{"compound": "dinickel silicide (Ni2Si)", "space_group": "Pnma", "method": "DFT-PBE", "c33 [GPa]": 324, "c44 [GPa]": 52.6, "c66 [GPa]": 66.3}
{"compound": "Bi2Mo3O12", "space_group": "P21/c", "experimental value": "volume = 14.13 Å³/atom (296 K, diffraction)", "method": "optB88-vdW", "volume [Å³/atom]": 14.2}